Calculated properties

With DFT-r2SCAN, we obtain for Au2In3Al (No. 115) a reflectivity (450 nm) of 75 %, a reflectivity (550 nm) of 61 %, a reflectivity (633 nm) of 48 % and a reflectivity (650 nm) of 47 %.

Calculations on HfMn3 (No. 156) with DFT-r2SCAN yield a compression modulus of 83 GPa.

Calculations on Sr2CaRhO6 (No. 225) with DFT-r2SCAN yield an abs(CQ) for O of 3.66 MHz and a highest nuclear quadrupole resonance frequency of oxygen of 1.10 MHz.

With DFT-r2SCAN, we obtain for Y6Zn23C (No. 225) a real part of the relative permittivity at 633 nm of -1.1 and an imaginary part of the dielectric function at 633 nm of 25.

Calculations on polonium(IV) oxide (No. 225) with DFT-r2SCAN yield a polonium 6p occupation number per atom of 1.6, a band center ε_6p − E_VBM of occupied Po states of -4.90 eV, an oxygen 2p occupation number per atom of 4.9 and a band center ε_2p − E_VBM of occupied O states of -2.79 eV.

With DFT-r2SCAN, we obtain for MnCoRuAl (No. 216) a shear modulus of 113 GPa, a Young's modulus of 280 GPa, a ν of 0.24, a D_calc of 7.97 g/cm³, a bulk modulus B of 181 GPa and a universal elastic anisotropy index of 0.64.

Calculations on Sr2Pt3AuSn4 (No. 115) with DFT-r2SCAN yield a bare conduction-electron plasma energy Ep of 4.67 eV, a minimum unscreened ħω_p over polarizations of 3.26 eV, a lowest-energy plasmon of 11.83 eV, a Q_LSP (−ε′/ε″) at 633 nm of 0.60, a solar absorptance of an opaque sample of 35 % and a VLT (10 nm film) of 32 %.

With DFT-r2SCAN, we obtain for Na2Mo2O5(SeO3)2 (No. 15) a main component Vzz of the EFG tensor at Mo of -6.91 ×10²¹ V/m², a Mo-site field-gradient asymmetry parameter of 0.62, an abs(CQ) for Mo of 3.68 MHz, a highest nuclear quadrupole resonance frequency of molybdenum of 1.04 MHz, a main component Vzz of the EFG tensor at Se of -36.4 ×10²¹ V/m² and a Se-site field-gradient asymmetry parameter of 0.16.

With DFT-r2SCAN, we obtain for Pd2PtGa8 (No. 12) a bulk resistivity times mean free path along the axis where the product is largest of 27.6 ×10⁻¹⁶ Ω m².

Calculations on PrSc(BO3)2 (No. 148) with DFT-r2SCAN yield a splitting of the top two valence bands of 0.30 eV.

With DFT-r2SCAN, we obtain for La2IrCu3 (Fmmm) a bare conduction-electron plasma energy Ep of 3.51 eV, a minimum unscreened ħω_p over polarizations of 2.98 eV, a lowest-energy plasmon of 11.49 eV, a Q_LSP (−ε′/ε″) at 633 nm of 0.02, a solar absorptance of an opaque sample of 43 % and a VLT (10 nm film) of 25 %.

Calculations on Nb3WSe2S6 (No. 44) with r²SCAN+rVV10 yield a bulk resistivity times mean free path along the axis where the product is largest of 175 ×10⁻¹⁶ Ω m² and a degree of spin polarization of the current of 26 %.

With DFT-r2SCAN, we obtain for Ca3Ir4Ge4 (Immm) a ħω_p of 3.54 eV, an rms band velocity at the Fermi level of 4.89 ×10⁵ m/s, a λ × ρ0 of 20.5 ×10⁻¹⁶ Ω m², a smallest intraband plasma frequency of 2.13 eV, a ħω_p (max) of 4.79 eV and a resistivity × MFP along the best axis of 13.1 ×10⁻¹⁶ Ω m².

With DFT-r2SCAN, we obtain for RbNd(CO3)2 (No. 15) (remark: 4f levels left out) a computed energy band gap of 4.76 eV.

With r²SCAN+rVV10, we obtain for KTl2VO4 (No. 31) a mh* (DOS) of 2.4 m0, an effective density of states at the valence band edge at 300 K of 9.4e+19 cm^-3 and a splitting of the top two valence bands of 0.64 eV.

Calculations on KCdP (No. 129) with r²SCAN+rVV10 yield a splitting of the top two valence bands of 0.00 eV.

Calculations on Na3BiSc2Se6 (No. 12) with DFT-r2SCAN yield a me* along [101] of 1.1 m0, a me*[010] of 1.6 m0 and an electron effective mass me* at 3° to [10−1] of 2.0 m0.

With DFT-r2SCAN, we obtain for LaNiRh2Ga4 (No. 166) an abs(CQ) for Ni of 1.96 MHz, a highest nuclear quadrupole resonance frequency of nickel of 0.980 MHz, a main component Vzz of the EFG tensor at Rh of 0.61 ×10²¹ V/m² and a Rh-site field-gradient asymmetry parameter of 0.00.

Calculations on C20H22N8Pd (No. 2) with r²SCAN+rVV10 shifted to the HSE06 gap yield a direct absorption onset at α = 1 μm⁻¹ of 3.20 eV, a computed optical absorption onset relative to Eg of 0.04 eV, a direct absorption onset at α = 10 μm⁻¹ of 3.45 eV, a 589 nm absorption coefficient due to k-conserving transitions of 0.00 per μm and an ideal solar cell efficiency for a 0.5 μm thick absorber with direct absorption only of 2.7 %.

With r²SCAN shifted to the HSE06 gap, we obtain for La3NbO7 (No. 63) a refractive index at 589 nm for light polarized along a of 2.17, a refractive index for 589 nm light polarised parallel to the b-axis of 2.15 and a RI at 589 nm (along c) of 2.14.

Calculations on MgMnSnF6 (No. 149) with r²SCAN+U yield a main component Vzz of the EFG tensor at Mg of 0.30 ×10²¹ V/m², a Mg-site field-gradient asymmetry parameter of 0.00, an abs(CQ) for Mg of 1.43 MHz, a highest nuclear quadrupole resonance frequency of magnesium of 0.429 MHz, a main component Vzz of the EFG tensor at Mn of 2.23 ×10²¹ V/m² and a Mn-site field-gradient asymmetry parameter of 0.00.

With DFT-r2SCAN, we obtain for Y3Rh5B2 (No. 127) a single-crystal elastic constant C11 of 239 GPa, a single-crystal elastic constant C12 of 115 GPa, a single-crystal elastic constant C13 of 106 GPa, a single-crystal elastic constant C33 of 268 GPa, a single-crystal elastic constant C44 of 67.8 GPa and a single-crystal elastic constant C66 of 73.8 GPa.

Experiment gives C12H16CdN2O8 (C2/m) a volume of 9.86 Å³/atom (293 K, diffraction). With r²SCAN+rVV10, we obtain for C12H16CdN2O8 (No. 12) an atomic volume of 9.3 Å3/atom.

With DFT-r2SCAN, we obtain for Ba2Sr2PdAu2 (No. 12) an absorption cross section per particle volume (C_abs/V) for a small sphere immersed in water, 400 to 700 nm of 36 μm²/μm³ and an absorption cross section per particle volume (C_abs/V) for a small sphere immersed in water, 700 to 1350 nm of 9.8 μm²/μm³.

Calculations on rhombohedral PrNiO3 with r²SCAN+U yield an interband imaginary permittivity ε″ at 3 eV of 2.5 and an interband imaginary permittivity ε″ at 5 eV of 1.1.

With DFT-r2SCAN, we obtain for YZr2Zn (No. 71) a Zr–Zn nearest-neighbor distance of 2.87 Å and an Y–Zn nearest-neighbor distance of 3.03 Å.

With r²SCAN+rVV10, we obtain for BaMgS2 (P4/nmm) a convex hull distance ΔE_hull of 54 meV atom⁻¹, an energy of cohesion of 4.57 eV atom⁻¹ and a D_calc of 3.69 g/cm³.

Calculations on Cs6Fe2O5 (No. 8) with r²SCAN+U+rVV10 yield a shear modulus of 9.9 GPa, a Young's modulus of 27.0 GPa, a ν of 0.36, a D_calc of 5.03 g/cm³, a bulk modulus B of 32.0 GPa and a universal elastic anisotropy index of 3.4.

Calculations on La4Ni3Si (No. 25) with DFT-r2SCAN yield a single-crystal elastic constant C44 of 19.0 GPa, a single-crystal elastic constant C55 of 12.3 GPa and a single-crystal elastic constant C66 of 25.0 GPa.

With DFT-r2SCAN, we obtain for Ca3CePu2N6 (C2/m) a ΔHf of -1.48 eV atom⁻¹.

With DFT-r2SCAN, we obtain for PrNi2Sb2 (No. 129) a ΔHf of -0.69 eV atom⁻¹.

Calculations on Ba2SrCa (No. 71) with DFT-r2SCAN yield a Sr–Ca nearest-neighbor distance of 4.17 Å and a Ba–Ca nearest-neighbor distance of 4.18 Å.